Calculated properties

We ran r2SCAN meta-GGA on Zr4Ni2N (Fd-3m) and found that its B0 is 155 GPa.
We ran r²SCAN+rVV10 on BaSn2P2 (P4_2mc, no. 105) and found that its B0 is 43 GPa.
We ran r²SCAN+rVV10 on Fe3NiN (Pm-3m, no. 221) and found that its B0 is 209 GPa.
When pyrochlore In2Ru2O7 is calculated with r2SCAN meta-GGA, the B0 is 211 GPa.
When TiCoB3 (Cmcm, no. 63) is calculated with r2SCAN meta-GGA, the B0 is 280 GPa.
When Ti2SiN (P63/mmc) is calculated with DFT (PBEsol), the B0 is 196 GPa.
We ran r2SCAN meta-GGA on La3Ir2Cu (Pnma, no. 62) and found that its B0 is 66 GPa.
As measured, Zn2SnO4 (inverse cubic spinel, Fd-3m) has a bulk modulus of 150 GPa (300 K, high-pressure synchrotron powder XRD). When ordered inverse spinel Zn2SnO4 (P4_122, no. 91) is calculated with r2SCAN meta-GGA, the B0 is 165 GPa.
We ran r2SCAN meta-GGA on YNiRh2B (P4/mmm, no. 123) and found that its B0 is 186 GPa.
When Sc2RuAg (Fm-3m, no. 225) is calculated with r²SCAN+rVV10, the B0 is 126 GPa.
We ran r2SCAN meta-GGA on Ag6ZnSn (Amm2, no. 38) and found that its B0 is 94 GPa.
When Sc4AlN3 (P6_3/mmc, no. 194) is calculated with r2SCAN meta-GGA, the B0 is 147 GPa.